First-principles data

When MgHgTe2 (P3m1) is calculated with PBEsol, the computed minimum direct band gap is 0.265 eV.

When W2Mo2S7Se (Pm) is calculated with LDA (remark: doubtful: it includes the strain energy of another functional's geometry), the ΔE_f is -1.02 eV per atom.

We ran PBEsol on intermetallic HgIn (R-3m) (under biaxial strain of -1.2% in the (0001) plane) and found that its atomic volume is 24.1 Å^3/atom. In the lab, unstrained HgIn (R-3m) shows a volume of 24.25 Å³/atom (diffraction).

We ran AM05 on the niobium oxide NbO2 (C2/m) (remark: doubtful: it includes the strain energy of another functional's geometry) and found that its ΔE_f is -2.48 eV per atom. In the lab, NbO2 (I41/a) shows a formation enthalpy of -194 kcal/mol (298 K).

We ran PET-MAD-S 1.6 (machine-learned potential) on the palladium cadmium silicide PdCdSi (Fmmm) (at a pressure of 3 GPa) and found that its atomic volume is 16.6 Å^3/atom.

When yavapaiite-type BaSnP2O8 (+1.6% axial strain in the [001] direction) is calculated with LDA (remark: doubtful), the m_h* (harmonic average over directions) is 2.286 m_e.

We ran r2SCAN+rVV10 on GeHg2SnO5 (P3m1) (at a pressure of 4.5 GPa) and found that its electronic DOS in a window of about ±0.2 eV centered on the Fermi energy is 0.157 states/eV per atom.

When PbCdSTe (Pmm2) is calculated with PBE, the average v_F is 5.864 10⁵ m/s.

We ran PBEsol on the cerium lithium phosphide CeLi2P2 (P4/nmm) and found that its ρ is 4.348 g/cm3, its average nearest-neighbor distance is 2.496 angstrom, its a is 4.111 angstrom, its unit-cell parameter c is 9.757 angstrom and its mean first-shell distance at the Li site is 2.418 angstrom. Experiment gives CeLi2P2 (hexagonal, P-3m1) a density of 3.45 g/cm³ (X-ray density, X-ray diffraction).

We ran PBEsol on the tungsten sulfide WS2 (P6_3/mmc) (+2% axial strain in the [11-20] direction) and found that its computed minimum direct band gap is 1.709 eV. Experimentally, WS2 (P63/mmc) has a smallest direct gap of 1.97 eV (roughly, as the A exciton's energy, at an unstated temperature, by spectroscopic ellipsometry, on exfoliated multilayer flakes).

We ran PBEsol on CsCl-type LiPd and found that its electronic DOS in a window of about ±0.2 eV centered on the Fermi energy is 0.344 states/eV per atom, its average v_F is 7.555 10⁵ m/s, its Voigt–Reuss–Hill shear modulus is 34.12 GPa, its E_Hill is 90.48 GPa, its energy relative to the P-6m2 phase is 40.97 meV/atom and its isotropic Poisson ratio (VRH) is 0.326.

We ran RPBE on SrCaAl4Si4 (P2/m) (-2% biaxial strain in the (001) plane) (remark: doubtful) and found that its electronic DOS in a window of about ±0.2 eV centered on the Fermi energy is 0.089 states/eV per atom.

We ran r2SCAN+rVV10 on LiSbSe2 (Cmme) (remark: doubtful: it includes the strain energy of another functional's geometry) and found that its ΔE vs. I41/amd order is 15.63 meV/atom.

When the barium iron fluoride BaFeF4 (Cmc2_1) (magnetic moments reversed on every other (001) plane) is calculated with PBE+rVV10L+U, the largest atomic spin magnetic moment is 3.801 μB. Measurements on BaFeF4 (Cmc21) find an ordered moment of 4.2 μB (for Fe).

When α-LiAlO2 (R-3m) (-1% biaxial strain in the (0001) plane) is calculated with PET-OMat-S (machine-learned potential), the atomic volume is 8.1 Å^3/atom. Experiment gives unstrained LiAlO2 (P41212) a volume of 10.52 Å³/atom (diffraction).

We ran r2SCAN+rVV10 on the niobium tungsten selenide NbW3Se8 (P-6m2) (under biaxial strain of +3% in the (0001) plane) and found that its lowest q = 0 optical phonon frequency ν_opt (minus sign if imaginary) is 14.11 1/cm.

We ran HSE06@PBE on a sheet of Ge2TeSe (+2% uniaxial strain along a shortest lattice vector) (remark: doubtful) and found that its IP is 4.67 eV.

When intermetallic Fe3Co2Ni (Cmmm) is calculated with PBEsol, the ΔE_f is 0.02 eV per atom.

We ran vdW-DF-C09 on the cobalt vanadium oxide CoVO4 (Cmmm) and found that its electronic DOS in a window of about ±0.4 eV centered on the Fermi energy is 0.506 states/eV per atom.

We ran LDA on intermetallic CoNi3 (I4/mmm) (+3% axial strain in the [001] direction) and found that its net spin moment is 0.85 μB per atom. As measured, unstrained CoNi3 (alloy, Fm-3m) has a saturation moment per atom of 0.9625 μB (magnetic induction).

When HfZrSi2O8 (I-4m2) is calculated with PBEsol (remark: doubtful: it includes the strain energy of another functional's geometry), the ΔE_f is -3.28 eV per atom.

When a 2D sheet of Hf2Pt2Se3S5 (+3% in-plane biaxial strain) is calculated with PBEsol, the electron effective mass m* is 0.55 m_e.

We ran PBEsol on Al5P4As (I-4) (under biaxial strain of -1% in the (001) plane) and found that its lowest q = 0 optical phonon frequency ν_opt (minus sign if imaginary) is 133.6 1/cm, its average high-frequency dielectric constant is 8.555 and its direction-averaged n(0) is 2.925.

When cubic Laves phase SrIr2 (under biaxial strain of +2% in the (001) plane) is calculated with MACE-MPA-0 (machine-learned potential), the atomic volume is 19.8 Å^3/atom.

We ran PET-OMAD-S (machine-learned potential) on intermetallic ScCu2 (I4/mmm) and found that its atomic volume is 14.5 Å^3/atom.

We ran r2SCAN+rVV10 on ReAsF (P-6m2) and found that its computed E_g is 0.00 eV.

When the lithium zirconium phosphide Li5ZrP3 (C2/c) is calculated with PET-OMat-S (machine-learned potential), the atomic volume is 17.8 Å^3/atom.

When α-LiH2N (I-4) (-4.5% biaxial strain in the (110) plane, other dimensions held) is calculated with PBEsol (remark: doubtful: two programs disagree under PBEsol), the m_h* (harmonic average over directions) is 4.061 m_e.

When TaSbSe5 (I4mm) is calculated with MACE-MPA-0 (machine-learned potential) (remark: without LO-TO splitting), the highest-frequency Γ mode without LO–TO splitting is 253 1/cm.

We ran PBE on B1 InN and found that its K_0 is 156 GPa. As measured, it has a bulk modulus of 170 GPa.

We ran PBE on Zn3P2O8 (C2/c) (+2.4% strain along [001], no Poisson relaxation) and found that its computed minimum direct band gap is 3.367 eV.

We ran r2SCAN+rVV10 on SnSiPAs (R3m) and found that its average v_F is 10.72 10⁵ m/s.